Calculated properties

HSE06 gives Zn5Cd2S7 (space group R3m) a calculated band gap of 2.6 eV.
r2SCAN predicts that AgCoVNb5 (space group Pmm2) has a calculated band gap of 0.0 eV.
mBJ predicts that Ca2LaSbO6 (space group P21/c) has a calculated band gap of 5.0 eV.
LDA predicts that MoV2Ge2 (space group P4/mbm) (+2% biaxial strain in the (110) plane) has a calculated band gap of 0.0 eV.
r²SCAN+D3(BJ) gives C4H6N4O3Se2 (space group P-1) (-2.4% biaxial strain in the (100) plane, other dimensions held) a calculated band gap of 3.4 eV.
As measured, HfSe3 (P21/m) has an optical gap of 1.02 eV (ZrSe3 type, diffuse reflectance spectroscopy). HSE06+D3 predicts that HfSe3 (space group P2_1/m) has a calculated band gap of 1.0 eV.
HSE06 predicts that Ni8MoV (space group P4/m) (-0.8% uniaxial strain along [100]) has a calculated band gap of 0.0 eV.
HSE06 predicts that Al2Sr6O (space group Fm-3m) has a calculated band gap of 0.0 eV.
HSE06+D3 predicts that C8H24In2N2 (space group P21/c) (on the lattice of C8H24Al2N2) has a calculated band gap of 5.5 eV.
revTPSS gives SnHf2S4Te2 (space group P3m1) (-2.4% biaxial strain in the (0001) plane) a calculated band gap of 0.0 eV.
N12 predicts that SnGe3Se2Te2 (space group R3m) has a calculated band gap of 0.4 eV.
PBEsol predicts that W4TiTa (space group C2/m) has a calculated band gap of 0.0 eV.
optB88-vdW predicts that Ga2Al5P4Bi3 (space group R3m) has a calculated band gap of 0.0 eV.
HSE06 gives CoCs5SeO2 (space group P4/mmm) a calculated band gap of 1.9 eV.
PBEsol gives Ni3PtCo4 (space group C2/m) (-1.5% biaxial strain in the (100) plane) a calculated band gap of 0.0 eV.
HSE06 gives Pd7V (space group Fm-3m) a calculated band gap of 0.0 eV.
PBE0 gives C3S2 (space group Cmce) (+4.5% shear strain between [100] and [010]) a calculated band gap of 3.5 eV.
GW (G0W0 from HSE06) predicts that NbTaSrBa3O9 (space group P3m1) has a calculated band gap of 5.4 eV.
HSE06@PBE predicts that ordered Ba0.5Sr0.5ZrO3 (space group Pmma) (Pmma order with 33% unlike pairs) has a calculated band gap of 5.3 eV.
GW (G0W0 from HSE06) gives Mg3BN3 (space group P4/mmm) (+1.5% uniaxial strain along [001]) a calculated band gap of 2.2 eV.
Experimentally, Cu0.8Ni0.2 (alloy) has a band gap of 0 eV (metallic, no gap). MS1 predicts that NiCu4 (space group P42/m) has a calculated band gap of 0.0 eV.
BLYP predicts that TiLa2N2Se2 (space group I4/mmm) (on the lattice of La2ZrN2Se2) has a calculated band gap of 0.3 eV.
Measurements on InSe (P63/mmc) at ambient pressure find a band gap of 1.27 eV (300 K, optical absorption). rev-vdW-DF2 predicts that β-InSe (at 1 GPa) has a calculated band gap of 0.3 eV.
AM05 gives AgSc2CSn (space group P4/mmm) a calculated band gap of 0.0 eV.
HSE06 gives ZrSrN2 (space group I-42d) (at 1.5 GPa) a calculated band gap of 3.3 eV.
HSE06 gives RbMgBiCl6 (space group P312) (at 3 GPa) a calculated band gap of 5.0 eV.
HSE12s gives WC-type RuB (at 4.5 GPa) a calculated band gap of 0.0 eV.
GW (G0W0 from HSE06) gives ScNaS2 (space group R-3m) (-1.5% uniaxial strain along [11-20]) a calculated band gap of 3.5 eV.
HSE06 predicts that NaC9H7O7 (space group P-1) (-1.5% uniaxial strain along [001], other dimensions held) has a calculated band gap of 4.4 eV.
r2SCAN predicts that GaNi4Zr2Sb (space group P-3m1) (-2% uniaxial strain along [1-100]) has a calculated band gap of 0.0 eV.
In experiments on Se (grey selenium), the band gap is 1.8 eV (300 K). LDA+SOC predicts that Se (space group R-3m) has a calculated band gap of 0.0 eV.
When SnO2 (P42/mnm) is measured, the band gap is 3.5 eV (n-type electrode). HSE06 predicts that rutile SnO2 (space group P4_2/mnm) (+1.6% uniaxial strain along [110]) has a calculated band gap of 2.8 eV.